With DFT (PBEsol), we obtain for GeSi3 (Pmc21) (+2.25% shear strain between [001] and [100]) (remark: without LO-TO splitting) a highest Γ-point phonon frequency of 487 cm-1. Experimentally, Si0.75Ge0.25 (diamond-type random alloy, Fd-3m) has a highest zone-centre phonon of 502 cm⁻¹ (film, 300 K, Raman scattering).

With DFT (PBEsol), we obtain for chalcopyrite LiInTe2 (+3% (001) biaxial strain) (remark: without LO-TO splitting) a highest Γ-point phonon frequency of 310 cm-1.